Calculated properties

| Crystal | Symmetry | Case | measured | Theory | Remark | Result |
|---|---|---|---|---|---|---|
| La2HfN2Te2 | P-6m2 | - | - | r2SCAN | - | volume 23 Å³/atom |
| Pt3PdZn4 | Pmm2, no. 25 | +2.25% (001) biaxial strain | - | SevenNet-l3i5 (machine-learned potential) | - | volume 15 Å³/atom |
| B2 MgSc | Pm-3m | -1% uniaxial strain along [110] | - | r2SCAN+rVV10 | - | density of states within about 0.2 eV of the Fermi level 1.066 states/eV per atom; mean Fermi velocity 3.563 10⁵ m/s; energy relative to the unstrained cell 0.533 meV/atom; uniaxial stress, positive in tension -0.747 GPa |
| ZnGeCl6 | - | isolated sheet, at the lattice parameters of CdGeCl6 | - | PBE+SOC | - | ionization energy 7.6 eV |
| Si5C3Ge2 | Imm2, no. 44 | +3% (001) biaxial strain, out-of-plane dimension fixed | - | r2SCAN | - | mean distance to the nearest neighbour 2.046 Å; shortest distance from Ge to its first shell of neighbours 2.310 Å; longest distance from Ge to its first shell of neighbours 2.364 Å |
| HfSnSi2O8 | Pm, no. 6 | - | - | LDA | doubtful: it includes the strain energy of another functional's geometry | energy of formation -2.9 eV/atom |
| In2Ga3Al3N8 | Pm | - | - | PBEsol | - | hole mass (harmonic mean over directions) 0.560 m_e |
| Al3B5C | Amm2, no. 38 | - | - | PBE | - | volume 9 Å³/atom |
| HfP | P63/mmc | - | - | PBE | - | volume 18 Å³/atom |
| Sn2Al | I4/mmm | -1.5% uniaxial strain along [110] | - | SevenNet-l3i5 (machine-learned potential) | - | energy relative to the unstrained cell 0.165 meV/atom; uniaxial stress, positive in tension -0.143 GPa |
| NiCu4Al2 | R3m, no. 160 | - | - | PET-OMat-S (machine-learned potential) | - | energy of formation -0.1 eV/atom |
| gallium sesquioxide | Pbcn, no. 60 | - | Ga2O3 (C2/m): volume 10.44 Å³/atom (273 K, diffraction) | PBE | - | volume 10 Å³/atom |
| Au3Ag5 | Pm, no. 6 | - | - | EAM (force field) | - | lowest optical phonon at the zone centre (negative if imaginary) 54.73 cm⁻¹ |
| CaZrMn2Co2 | Imm2, no. 44 | -1% (001) biaxial strain | - | LDA | - | net moment 0.6 μB/atom |
| ordered ZnS0.8Te0.2 | R3m, no. 160 | - | - | Stillinger-Weber (force field) | without LO-TO splitting | top optical phonon 453 cm-1 |
| ordered GaSe0.5S0.5 | P63mc, no. 186 | -1% uniaxial strain parallel to [1-100] | - | PBEsol+D3 | - | mean electron mass 0.42 m_e |